DFT results

Compound; Symmetry; System; Functional; Remark; Magnetic moment [μB per atom]; experimental value
LuNi2; Fd-3m; in the ScNi2 lattice; LAK; -; 0.00; -
CrWN2; Cm; (001) biaxial strain, ε∥ = -2.25%, ε⊥ = 0; r2SCAN meta-GGA; -; 0.00; -
USiS; P4/nmm; -; HISS; -; 0.66; -
MnWN2; P63/mmc; -; DFT (PBEsol); -; 0.62; -
Ba4TiSn2RuO12; R-3m; -; HSE06 hybrid DFT; -; 0.10; -
H4FeO2Cl2; C2/m; -1.5% strain applied along the [001] axis; vdW-DF-cx; -; 0.44; unstrained H4FeO2Cl2 (C2/m): saturation moment per atom = 0.4722 μB (in a saturating field, 4 K, static-field magnetization)
SrVF6; Fm-3m; -; MS-B86bl; -; 0.12; -
Nb2MoSe4Te2; P3m1; -; r2SCAN meta-GGA; -; 0.19; -
SrMnWO6; P312; -; vdW-DF-C09; -; 0.33; -
D022 Mn3Ga; -; -; AM05; not the ground state; 1.18; saturation moment per atom = 0.1 μB (D0_22)
Pb2Mn2STe3; C2/m; -; DFT (PBEsol); not the ground state; 1.22; -
Sr2MnF6; Cmce; in the Sr2CuF6 lattice; DFT (PBEsol); -; 0.56; -